DFT results

Compound; Space group; Case; Method; Remark; Highest optical phonon frequency at Γ [cm-1]; lab value
In2Ga3N5; Imm2; -; PET-OMat-S (machine-learned potential); without LO-TO splitting; 634; -
galena (PbS); Fm-3m; -0.5% uniaxial strain along [110]; DFT-PBEsol; without LO-TO splitting; 73; unstrained PbS (Fm-3m): highest zone-centre phonon = 65 cm⁻¹ (at 300 K)
Zr3SnO8; P-43m, no. 215; -; HSE12s+SOC; without LO-TO splitting; 762; -
BiPTe2S; P2/m, no. 10; -; rVV10; without LO-TO splitting; 251; -
Zr2AuAg; Pmm2, no. 25; -; PET-OMat-S (machine-learned potential); without LO-TO splitting; 184; -
Na2Li2CaP2; R-3m; -2.4% uniaxial strain along [1-100], other dimensions held; DFT-PBEsol; without LO-TO splitting; 442; -
Au2ZnSiTe4; I-42m; -; DFT-PBEsol; without LO-TO splitting; 321; -
CN; Pnnm; -1% uniaxial strain along [010]; DFT-HSE06; without LO-TO splitting; 1403; unstrained CN (Pbca): highest zone-centre phonon = 2340 cm⁻¹ (20 K, Raman spectroscopy)
BaIn2S2Se2; Cccm, no. 66; -; PET-OMAD-S (machine-learned potential); without LO-TO splitting; 327; -
GaSnSe3; P-31m; +1.5% biaxial strain in the (0001) plane, other dimensions held; rVV10; without LO-TO splitting; 208; -
ordered Mg0.4Cd0.6Te; I-4m2, no. 119; uniaxial strain ε = +2.4% along [100]; r2SCAN+D4; without LO-TO splitting; 275; -
MnFeIn2; Fm-3m; -; DFT-PBEsol; without LO-TO splitting; 208; -
Y6MoO12; R-3, no. 148; uniaxial strain ε = -3% along [11-20]; DFT-PBEsol; without LO-TO splitting; 754; -
WIrTiAl; F-43m, no. 216; same cell size and shape as NbIrTiAl; DFT-HSE06; without LO-TO splitting; 308; -
ordered CsK1.5Na0.5H2Br; Amm2, no. 38; -; r2SCAN+D4; without LO-TO splitting; 917; -
ordered In1.5Ga1.5AsBi2; Pmm2, no. 25; -; DFT-r2SCAN; without LO-TO splitting; 212; -
K3AgCl4; Cmmm, no. 65; same cell size and shape as K3NaCl4; DFT-PBEsol; without LO-TO splitting; 176; -
ZrV2N; P4/nmm, no. 129; -; DFT-HSE06; without LO-TO splitting; 538; -
Hg4Zn2S3Se3; P3m1; -; PET-OMAD-S (machine-learned potential); without LO-TO splitting; 311; -
BaCu2Al; R-3m, no. 166; uniaxial strain ε = +1.5% along [0001]; DFT (LDA); without LO-TO splitting; 339; -
ScTaO4; Cmc21, no. 36; -; SevenNet-l3i5 (machine-learned potential); without LO-TO splitting; 957; -
NaCuHgSnSe4; I-4, no. 82; (110) biaxial strain, ε = +1.2%; SevenNet-0 (machine-learned potential); without LO-TO splitting; 193; -
Mg2Ti2Zr; I4/mmm, no. 139; -; PET-OMAD-S (machine-learned potential); "doubtful: it relaxed to a cell whose proportions differ from the given one's by over 8%; without LO-TO splitting"; 249; -
Fe2AlSi; P4/mmm, no. 123; (100)-plane biaxial strain: -3.6%, cell clamped out of plane; DFT-HSE06; without LO-TO splitting; 478; -